{"compound": "wurtzite CdTe", "system": "(10-10) surface, 4.0 Å thick film", "method": "DFT-PBEsol", "E_vac − E_CBM [eV]": 3.58, "experiment": "CdTe (F-43m): electron affinity 4.28 eV (p-type)"}
{"compound": "GaSb", "method": "PW91", "remark": "doubtful: it includes the strain energy of another functional's geometry", "E_form [eV per atom]": -0.17, "experiment": "formation enthalpy -41.9 kJ/mol"}
{"compound": "Al2GaIn2As5", "space_group": "No. 8", "system": "point defect As_Al^{×} (site 1 of 2), 30-atom host supercell", "method": "PW91", "cell spin magnetic moment [μ_B]": 0.071, "maximum site-projected spin moment [μ_B]": 0.008}
{"compound": "Ag2S", "space_group": "Cmcm", "system": "(100) surface, 9.2 Å film", "method": "DFT (LDA)", "remark": "doubtful: it includes the strain energy of another functional's geometry", "specific surface energy [J/m^2]": 0.40}
{"compound": "orthorhombic CrB", "method": "DFT-PBEsol", "electronic DOS in a window of about ±0.2 eV centered on the Fermi energy [states/eV per atom]": 0.666, "mean Fermi speed [10⁵ m/s]": 3.412}
{"compound": "ZrHfPb2O6", "space_group": "No. 160", "system": "point defect V_Pb^{×} (site 2 of 2), 30-atom supercell, referenced to the pure elements", "method": "DFT-PBE", "E_form [eV]": 4.63}
{"compound": "Ge2STe", "space_group": "No. 8", "method": "DFT-HSE06", "calculated minimum direct band gap [eV]": 1.103}
{"compound": "SrBa", "space_group": "No. 221", "method": "DFT-PBEsol", "electronic DOS in a window of about ±0.4 eV centered on the Fermi energy [states/eV per atom]": 1.452, "G_VRH [GPa]": 6.09, "aggregate Young's modulus Y (VRH) [GPa]": 15.30, "mixing energy relative to Ba and Sr in the Im-3m structure [meV atom⁻¹]": 1.737, "polycrystalline Poisson's ratio ν (Hill average)": 0.257}